When the InGa₃AsPSb₂ (010) surface (Cm) (10.5-Å-thick slab) is calculated with DFT (PBEsol), the electron affinity is 4.14 eV.
We ran DFT (PBEsol) on CsCl-type MgAu and found that its density of states within about 0.2 eV of the Fermi level is 0.271 states/eV per atom and its mean Fermi velocity is 13.04 10⁵ m/s.
When a titanium-on-hafnium substitution (Ti_Hf) in HfSnS₂Se₂ (Pm) (1 in every 4 substituted) is calculated with DFT (PBE), the calculated gap between filled and empty levels is 0.000 eV.
When Mo₄AlCrN₆ (R3) is calculated with PET-OMat-S (machine-learned potential), the bulk modulus is 311 GPa.
We ran AM05 on hexagonal Li3Sb (P63/mmc) and found that its calculated band gap is 0.43 eV. Measurements on it find a band gap of 1.0 eV (hexagonal, n-type photocathode).
When a neutral carbon-on-cobalt antisite defect (C_Co) in CoC₂N₂S₂ (C2/m) (supercell of 28 atoms) is calculated with rev-vdW-DF2 (remark: doubtful), the net spin moment of the cell is 3 μB and the largest spin moment on one atom is 0.877 μB.
We ran r2SCAN meta-GGA on a neutral tungsten-on-magnesium antisite defect (W_Mg) in tetragonal strontium magnesium tungstate (supercell of 40 atoms) (remark: doubtful) and found that its net spin moment of the cell is 2 μB and its largest spin moment on one atom is 0.680 μB.
When a neutral magnesium-on-zinc antisite defect (Mg_Zn) in MgCd₂ZnSe₄ (I4̄) (supercell of 32 atoms) is calculated with HSE06@PBE, the calculated widest gap near the Fermi level is 2.084 eV and the calculated gap between filled and empty levels is 2.084 eV.
When the AlBSb₂ (112̄0) surface (R3m) (6.0-Å-thick slab) is calculated with DFT (PBEsol), the surface energy is 0.44 J/m2.
When an ultrathin sheet of VNi₃Te₈ (C2/m) (2-layer stack) is calculated with rVV10, the magnetic moment is 0.14 μB/atom.
We ran SCAN on a (010)-oriented surface of HZO (HfZrO₄) (Pc) (5.0-Å-thick slab) and found that its ionization potential is 7.58 eV.
When TaNbWSe₅S (Cm) is calculated with SevenNet-l3i5 (machine-learned potential) (remark: doubtful: it includes the strain energy of another functional's geometry), the formation energy is -0.76 eV/atom.
We ran r²SCAN+D3(BJ) on Bi3SbSe3Te3 (Cm) and found that its density is 7.218 g/cm³, its mean distance to the nearest neighbour is 2.916 Å, its lattice constant a is 20.31 Å, its lattice constant b is 4.245 Å, its lattice constant c is 7.354 Å and its β of the conventional cell is 96.71 °.
We ran DFT (PBEsol) on the (010) surface of WIrO4 (Cmmm) (10.0 Å film) and found that its work function is 4.80 eV.
When a neutral boron vacancy (V_B) in wurtzite boron nitride (48-atom simulation cell, +1.5% equibiaxial strain parallel to (0001)) is calculated with DFT (PBE), the net spin moment of the cell is 3 μB and the largest spin moment on one atom is 0.362 μB.
When Sc₂GaAlSe₆ (R3) is calculated with PET-OMAD-S (machine-learned potential), the formation energy is -1.10 eV/atom.
We ran MACE-MPA-0+D3(BJ) (machine-learned potential) on cubic gallium phosphide and found that its volume is 20.2 Å³/atom. Experimentally, it has a volume of 20.24 Å³/atom (diffraction).
We ran DFT (PBE) on HfSnO₄ (Cmmm) (remark: doubtful: it includes the strain energy of another functional's geometry) and found that its formation energy is -2.50 eV/atom.
When the InGaSb₂ (112̄0) surface (P3m1) (4.5-Å-thick slab) is calculated with DFT (PBEsol), the mean distance to the nearest neighbour is 2.649 Å, the distance between the film's outermost nuclei is 3.027 Å and the shortest distance between two atoms is 2.605 Å.
We ran vdW-DF-cx on the rock-salt zinc oxide (001) surface (Fm3̄m) (6.4-Å-thick slab) and found that its ionization potential is 4.87 eV. Experiment gives ZnO (P63mc) an ionisation energy of 7.82 eV (photoemission threshold).
When the (110) surface of rock-salt PbSe (Fm-3m) (17.6 Å film) is calculated with HSE06 hybrid DFT, the calculated smallest direct gap is 1.354 eV. Experimentally, bulk PbSe (rocksalt, Fm-3m) has a smallest direct gap of 0.29 eV (300 K, direct).
We ran PET-OMAD-S (machine-learned potential) on the (010) surface of GeSiO4 (Pc) (7.1 Å film) and found that its surface energy is 1.50 J/m2.
We ran r2SCAN meta-GGA on the ThRu₂B₂ (001) surface (Fddd) (7.5-Å-thick slab) and found that its work function is 3.10 eV.
When an ultrathin sheet of WMoS₂Te₂ (Cm) (layer count 1) is calculated with rev-vdW-DF2, the formation energy is -0.48 eV/atom.
When a neutral arsenic vacancy (V_As) (site 2 of 6) in In₂Al₅PAs₆ (P1) (supercell of 28 atoms) is calculated with PBE+D3 (remark: doubtful), the net spin moment of the cell is 0.333 μB and the largest spin moment on one atom is 0.028 μB.
When an ultrathin sheet of SnGeBi₄Te₈ (C2/m) (layer count 1) is calculated with HSE06@PBE, the ionization potential is 5.12 eV.
We ran DFT-LDA on an ultrathin sheet of Ge₂SSe (Pmc2₁) (layer count 1) and found that its electron affinity is 3.87 eV.
We ran mBJ on a neutral germanium vacancy (V_Ge) in SnGeO₄ (Pmn2₁) (supercell of 24 atoms) and found that its calculated gap between filled and empty levels is 0.460 eV.
When the CdPbO₂ (010) surface (P2₁/m) (4.0-Å-thick slab) is calculated with MACE-MPA-0 (machine-learned potential), the surface energy is 0.39 J/m2.
When a (100)-oriented surface of yttrium niobate (YNbO₄) (P2₁) (10.2-Å-thick slab) is calculated with DFT (PBEsol), the ionization potential is 6.82 eV.
We ran revPBE on a (001)-oriented surface of iridium oxide (IrO₂) (Pa3̄) (9.7-Å-thick slab) and found that its density of states within about 0.2 eV of the Fermi level is 0.752 states/eV per atom.
We ran PBE+D3(BJ) on an ultrathin sheet of Bi₂Sb₄Se₂Te₇ (C2/m) (2-layer stack) and found that its cleavage energy is 0.44 J/m2.